Simulation summary

## In10AlGaTe12, sheet
DFT (r2SCAN) results
⟨d$_{NN}$⟩: 2.764 Å
out-of-plane distance between the outermost atoms: 5.630 Å
a-axis length: 8.585 Å
lattice parameter b: 11.36 Å
mean nearest-neighbour (NN) distance of gallium for a coordination number of 4: 2.693 Å
mean nearest-neighbour (NN) distance of aluminum for a coordination number of 4: 2.682 Å

## InGa2As3 [P3m1], (11-20) surface, 4.2 Å film
vdW-DF-cx results
remark: doubtful: it includes the strain energy of another functional's geometry
E$_{surf}$: 0.56 J/m^2

## KNa5Au2O2 [I4/mmm]
DFT (PBEsol) results
remark: doubtful: the cell and its end members may not have kept one structure
mixing enthalpy with respect to Pm$\bar{3}$m K$_3$AuO and Pm$\bar{3}$m Na$_3$AuO: 14.11 meV atom⁻¹

## CrO3 [Ama2]
PET-OMAD-S+D3(BJ) (machine-learned potential) results
cell volume per atom: 13.8 Å3/atom
experiment: volume = 14.71 Å³/atom (diffraction)

## CdHgS2 [R3m], neutral Cd vacancy, 28-atom cell, from the pure elements
DFT (r2SCAN) results
defect formation energy: 4.19 eV

## ordered Mg$_{0.5}$Cd$_{0.5}$SnO$_3$ [R3]
DFT (PBEsol) results
cell volume per atom: 12.1 Å3/atom

## SbAs$_7$ [Pm], neutral Sb-on-As antisite (SbAs) (site 5 of 7), supercell of 64 atoms, under antimony-rich conditions
DFT (PBE) results
remark: doubtful: it includes the strain energy of another functional's geometry
defect formation energy: 0.36 eV

## Ga$_6$PAs$_3$Sb$_2$ [Pmm2], neutral Ga monovacancy (VGa) (site 3 of 6), 24 atoms per supercell, pure elements as reference
SevenNet-l3i5+D3(BJ) (machine-learned potential) results
defect formation energy: 2.47 eV